Calculated properties

MACE-MPA-0 (machine-learned potential) gives SiNbN2 (No. 156) (remark: without LO-TO splitting) a highest zone-center phonon frequency of 891 cm-1.
GGA-PBEsol gives ordered Ge0.25Si0.75 (No. 26) (shear strain of +4.5% between the [001] and [100] directions) (remark: without LO-TO splitting) a highest zone-center phonon frequency of 488 cm-1. Experiment gives Ge0.25Si0.75 (diamond-type random alloy, Fd-3m) a highest zone-centre phonon of 502 cm⁻¹ (film, 300 K, Raman scattering).
PET-OMat-S (machine-learned potential) gives ordered CdSe0.5Te0.5 (No. 156) (-3% (0001) biaxial strain) (remark: without LO-TO splitting) a highest zone-center phonon frequency of 169 cm-1.
PET-OMat-S (machine-learned potential) predicts that Li3Ti2Ir3B (R3m) (remark: without LO-TO splitting) has a highest zone-center phonon frequency of 699 cm-1.
PET-MAD-S 1.6+D3(BJ) (machine-learned potential) predicts that Sb2SSeTe (No. 160) (remark: without LO-TO splitting) has a highest zone-center phonon frequency of 245 cm-1.
GGA-PBEsol gives SrPbF4 (P4/mmm) (remark: without LO-TO splitting) a highest zone-center phonon frequency of 339 cm-1.
GGA-PBE predicts that ScY6Li (P-6m2) (remark: without LO-TO splitting) has a highest zone-center phonon frequency of 265 cm-1.
LDA predicts that Cu2SeTe (P-6m2) (+1.6% uniaxial strain along [0001]) (remark: without LO-TO splitting) has a highest zone-center phonon frequency of 188 cm-1.